Crystal & Space group & System & Functional & Remark & top zone-centre optical mode [1/cm] & experiment \\
\hline
LiScPb2O6 & R3 & ε_[11-20] = -0.8%, uniaxial & DFT-r2SCAN & without LO-TO splitting & 593 & - \\
ZrPdCuSn & F-43m & - & vdW-DF3-opt1 & without LO-TO splitting & 165 & - \\
Co3Al & Fm-3m & - & DFT-r2SCAN & without LO-TO splitting & 360 & - \\
RbHO & Cmc2_1 & - & DFT-r2SCAN & without LO-TO splitting & 3598 & - \\
YSi2 & P6/mmm & +3.6% uniaxial strain along [1-100] & HISS & without LO-TO splitting & 488 & - \\
ScNiAs & F-43m & fixed ScPdAs cell & DFT-PBEsol & without LO-TO splitting & 203 & - \\
SrSb3 & C2/m & - & DFT-r2SCAN & without LO-TO splitting & 169 & - \\
ordered Mg0.4Cd0.4Hg0.2Te & R3m & under biaxial strain of -2.4% in the (0001) plane & DFT-PBEsol & without LO-TO splitting & 279 & - \\
Ba2GaTaO6 & Fm-3m & on the lattice of Ba2InTaO6 & DFT-PBEsol & without LO-TO splitting & 692 & - \\
Ni2CuIn & P4/mmm & - & DFT-PBEsol & without LO-TO splitting & 250 & - \\
LaIrH6 & R-3m & - & MACE-MPA-0 (machine-learned potential) & without LO-TO splitting & 2112 & - \\
Ir3Au & R-3m & under biaxial strain of +2% in the (0001) plane & DFT (LDA) & without LO-TO splitting & 209 & - \\
NiZn2 & P-3m1 & - & DFT-r2SCAN & without LO-TO splitting & 248 & - \\
ordered In0.25Al0.75P0.5Sb0.5 & Cm & under biaxial strain of -2% in the (001) plane & DFT-HSE06 & without LO-TO splitting & 447 & - \\
KRbRuSe2Cl4 & I-4m2 & - & DFT-r2SCAN & without LO-TO splitting & 343 & - \\
MgY2Ag & P4/mmm & - & HISS & without LO-TO splitting & 232 & - \\
GaAlS2Se & Cm & - & SG4 & without LO-TO splitting & 489 & - \\
Hf2Ti2O & P4/mmm & - & DFT-PBEsol & without LO-TO splitting & 496 & - \\
CaMnS2O8 & C2/m & - & CHGNet 0.3.0 (machine-learned potential) & without LO-TO splitting & 1111 & - \\
D019 Fe3Ga & - & uniaxial [0001] strain of +1.6%, laterally clamped & DFT-r2SCAN & without LO-TO splitting & 291 & - \\
Zn2C3 & C2/m & - & DFT-r2SCAN & without LO-TO splitting & 1755 & - \\
In2H2I3Br & Fmm2 & - & PET-OMat-S (machine-learned potential) & without LO-TO splitting & 1352 & - \\
ScInY2N4 & C2/m & - & DFT-r2SCAN & without LO-TO splitting & 583 & - \\
TiMnRhPb & F-43m & - & DFT-r2SCAN & without LO-TO splitting & 226 & - \\
B19 WIr & - & under biaxial strain of +0.75% in the (100) plane & DFT-PBEsol & without LO-TO splitting & 185 & - \\
CuNiO2 & C2/m & under biaxial strain of -0.5% in the (001) plane & PET-OMat-S (machine-learned potential) & without LO-TO splitting & 538 & - \\
SiO2 & C222_1 & - & DFT-PBEsol & without LO-TO splitting & 1234 & SiO2 (rutile (stishovite), P42/mnm): highest zone-centre phonon = 967 cm⁻¹ (Raman scattering) \\
Nb5Ga & P2/m & +1.5% uniaxial strain along [100], other dimensions held & MACE-MPA-0 (machine-learned potential) & without LO-TO splitting & 219 & - \\
VRhSn & F-43m & fixed TaRhSn cell & DFT-HSE06 & without LO-TO splitting & 203 & - \\
MgTiAuLi & F-43m & - & PET-MAD-S 1.6 (machine-learned potential) & without LO-TO splitting & 365 & - \\
Zr2As & I4/mmm & ε_[001] = -1%, uniaxial & PET-OMAD-S (machine-learned potential) & without LO-TO splitting & 278 & - \\
Ca2CuSi & Fm-3m & - & PET-OMAD-S (machine-learned potential) & without LO-TO splitting & 239 & - \\